At the GGA-PBEsol level, Al$_2$ScGaN$_4$ [Cm, no. 8] shows a lowest optical phonon at the zone centre (negative if imaginary) of 165.8 cm⁻¹, a mean electronic relative permittivity of 7.195 and a long-wavelength refractive index (mean over directions) of 2.682.
According to r²SCAN, PbMoY [P4/nmm, no. 129] has a calculated band gap of 0.00 eV.
Experimentally, Sn2Pd (tetragonal, I41/acd) has a Debye temperature of 172.2 K (calorimetric, low-temperature heat capacity). According to HSE, Sn$_2$Pd [Fm$\bar{3}$m, no. 225] has an elastic constant C44 of 23.56 GPa, a Poisson's ratio (Hill average) of 0.373, a longitudinal speed of sound in a polycrystal of 3.777 km/s, a transverse speed of sound in a polycrystal of 1.702 km/s and an elastic Debye temperature of 201.9 K.
At the GGA-PBEsol level, InSiCN [P3m1, no. 156] shows an elastic constant C13 of 80.95 GPa, an elastic constant C33 of 422.9 GPa, an elastic constant C44 of 72.59 GPa, a Poisson's ratio (Hill average) of 0.260, a Vickers hardness (empirical estimate) of 14.91 GPa and a longitudinal speed of sound in a polycrystal of 7.372 km/s.
According to GGA-PBEsol, GaAg$_2$Ba [R$\bar{3}$m, no. 166] has a volume of 25.6 Å³/atom.
Experiment gives CuSbSe2 (Pnma) a thermal conductivity of 1.49 W/(m K) (300 K). According to PET-OMAD-S (machine-learned potential), příbramite (copper antimony diselenide) [Pnma, no. 62] has a mean lattice thermal conductivity at 300 K of 1.314 W/(m K) and a mean lattice thermal conductivity at 300 K with a single isotope of each element of 1.317 W/(m K).
According to HSE, KYS2 [P63/mmc] (on the lattice of RbYS2) has a calculated smallest direct gap of 4.104 eV.
Experimentally, Na0.5Bi0.5TiO3 (alloy, R3c) has an optical gap of 3.03 eV (ceramic, direct-gap Tauc plot, UV-visible Tauc plot). According to r²SCAN, BiTi$_2$NaO$_6$ [R3, no. 146] has a calculated band gap of 3.09 eV.
According to GGA-PBEsol, Bi$_2$In$_4$Ba [C2/m, no. 12] has a lattice constant a of 11.48 Å, a lattice constant b of 4.553 Å, a lattice constant c of 8.282 Å, a density of 8.001 g/cm³, a mean distance to the nearest neighbour of 3.151 Å and a β of the conventional cell of 103.3 °.
According to r²SCAN, half-Heusler IrHfSb has a mean electron effective mass of 0.22 m_e.
According to rVV10, AlGaBa$_2$ [R3m, no. 160] has a volume of 39.5 Å³/atom.
According to LDA, InGaAl3N5 [R3m] has a mean electron effective mass of 0.25 m_e.
At the MACE-MPA-0 (machine-learned potential) level, NaAgS [P4/nmm] shows a bulk modulus of 41 GPa.
According to r²SCAN, Ti6In2O [Fm-3m] has a density of 6.101 g/cm³, a mean distance to the nearest neighbour of 2.343 Å, a lattice constant a of 8.340 Å and a mean distance from the In site to its 12 nearest neighbours of 2.950 Å.
According to PET-OMat-S (machine-learned potential), TaAuAg [P4/nmm] has an elastic constant C11 of 198.0 GPa, an elastic constant C12 of 110.2 GPa, an elastic constant C13 of 102.4 GPa, an elastic constant C33 of 169.1 GPa and an elastic constant C44 of 27.31 GPa.
In experiments on unstrained Pt (Fm-3m), the band gap is 0 eV (a metal, no gap). According to HSE, platinum (Pt) ((111) biaxial strain, ε$_∥$ = +2.25%, ε$_⊥$ = 0) has a calculated band gap of 0.00 eV.